First-principles data

r²SCAN gives SrBe2H6 in I4/mmm a total magnetic moment per atom of 0.00 μB/atom.

r²SCAN Berry phase and orbital centroids gives C/O co-doped hBN (C on B site (1,1) and N sites (0,0), (1,0), O on N site (0,-1)) subjected to (+3, +3)% strain a permanent dipole difference of the optical transition of 0.643 D.

r²SCAN+rVV10 predicts that the KNaThP2 (01-12) surface in P-3m1 has a surface formation energy of 0.54 J m⁻².

PBEsol predicts that Si: the Si(001) surface with 1 N and 1 H added, and 3 Si removed, structure d03ab0 has an energy change from the start of -1.63 eV.

r²SCAN gives TlY2F7 in Cmmm a total magnetic moment per atom of 0.00 μB/atom.

r²SCAN+rVV10 predicts that PbCdBr3 in P-3m1 has a total magnetic moment per atom of 0.00 μB/atom.

HSE06 defect energies in mass action predicts that Al-doped 4H-SiC (10^17.4 cm⁻³) grown at 1200 °C with an anion share of 1 has a log10 of the hole concentration in cm⁻³ of 16.65 and a supersaturation (μ − μ_sat) of -0.663 eV.

r²SCAN gives the LiNb3O3 (100) surface in Pm-3m a surface formation energy of 1.48 J m⁻².

r²SCAN+D4 predicts that TiTeSe in P3m1 has a total magnetic moment per atom of 0.00 μB/atom.

r²SCAN predicts that K2LuYO4 in P2/m has a cell volume per atom of 15.6 Å³/atom.

r²SCAN gives ZnSb2O6 in P-31m a cell volume per atom of 11.6 Å³/atom. Measurements on ZnSb2O6 (P42/mnm) find a volume of 11.19 Å³/atom (diffraction).

r²SCAN+rVV10 predicts that KHS in I4/m has an enthalpy of formation of -0.91 eV/atom. Experiment gives KHS (R-3m) a formation enthalpy of -265.1 kJ/mol, or -0.91586 eV/atom (298 K).

r²SCAN gives TlAsSe2 in P1 a total magnetic moment per atom of 0.00 μB/atom.

PBE gives the BaY3In4 (001) surface in P4/mmm a surface formation energy of 0.58 J m⁻².

r²SCAN+rVV10 predicts that Pt5Au in C2/m has an enthalpy of formation of 0.03 eV/atom.

r²SCAN+rVV10 predicts that GaSbO4 in Cmmm has a cell volume per atom of 10.7 Å³/atom.

DD-r²SCANH with spin-orbit coupling gives Cu2CdI4 in I-42m a DD-r²SCANH E_g(min. direct) − E_g(fundamental) of 0.00 eV.

r²SCAN gives NaSb2F7 in C2 an enthalpy of formation of -2.59 eV/atom.

r²SCAN gives In(OH)3 in R-3 an ion-clamped dielectric constant (r²SCAN) of 3.01.

r²SCAN+rVV10 gives Nb2CSe2 in R-3m an enthalpy of formation of -0.89 eV/atom.

r²SCAN predicts that NpPd5Al2 in I4/mmm has a maximum on-site magnetic moment of 3.63 Bohr magnetons, a μ_0M of 0.00 T, a modulus of the electron spin polarization P(E_F) of 0.0 % and an energetic preference for ferromagnetism over the lowest-lying alternative ordering of -5 meV per magnetic atom.

r²SCAN+rVV10 predicts that the rock-salt ZrS (100) surface has a surface formation energy of 0.46 J m⁻².

HSE (33% exact exchange) defect and phase energies in mass action predicts that GaAs containing 10^19.3 Zn atoms/cm³, grown at 1000 °C and anion richness 0.5 (0 = anion-poor, 1 = anion-rich) (remark: in holes, at the solubility limit) has a log10 of the maximum achievable doping in cm⁻³ of 20.22.

r²SCAN predicts that Si-face 3C-SiC(111) terminated with 2/3 H and 1/3 OH under −0.5% strain has an ionization potential of 5.73 eV.